Simulation summary

gallium aluminum arsenide (Ga2AlAs3) (Cmc2_1) was studied in DFT-PBEsol, where its formation energy equals -0.35 eV/atom. platinum bismuth telluride (PtBiTe) (Pmn2_1) was studied in mBEEF, where its formation energy equals -0.43 eV/atom. Within MACE-MPA-0 (machine-learned potential), Cu2Ga2Ge (P-3m1) is found to have a formation energy of 0.04 eV/atom. Within AM05, Cu2CdSnTe4 (I-42m) (remark: doubtful: it includes the strain energy of another functional's geometry) is found to have a formation energy of -0.08 eV/atom. Within OFR2, ZrGe2O6 (P-31m) is found to have a formation energy of -2.31 eV/atom. Within rev-vdW-DF2, BSe (boron monoselenide) (R-3m) is found to have a formation energy of -0.16 eV/atom. Within DFT-r2SCAN, SnZrBr6 (R-3) is found to have a formation energy of -1.43 eV/atom. As measured, Au3Pd (alloy, Fm-3m) has a formation enthalpy of -32 kJ/mol (298 K, direct reaction calorimetry). Within DFT-r2SCAN, intermetallic Au3Pd (P6_3/mmc) is found to have a formation energy of -0.08 eV/atom. Within rVV10, magnesium cadmium zinc telluride (MgCd2Zn3Te6) (P3m1) is found to have a formation energy of -0.47 eV/atom. intermetallic NbMoCo6 (P4/mmm) was studied in DFT-PBEsol, where its formation energy equals -0.08 eV/atom. intermetallic Mn3Sn (Pm-3m) was studied in MS-PBEl (remark: not the ground state), where its formation energy equals 0.05 eV/atom. HgGePAs (I2_12_12_1) was studied in DFT (LDA) (remark: doubtful: it includes the strain energy of another functional's geometry), where its formation energy equals 0.03 eV/atom. MgGa2Se3Te (P1) was studied in DFT-r2SCAN, where its formation energy equals -0.84 eV/atom. WPd4 (I4/m) was studied in MACE-MPA-0 (machine-learned potential), where its formation energy equals -0.10 eV/atom. Within r2SCAN+D3(BJ), calcium copper indium sulfide (CaCu2InS4) (I-42m) is found to have a formation energy of -0.96 eV/atom. Within DFT (LDA), MgP2O6 (magnesium metaphosphate) (P-31m) is found to have a formation energy of -2.65 eV/atom.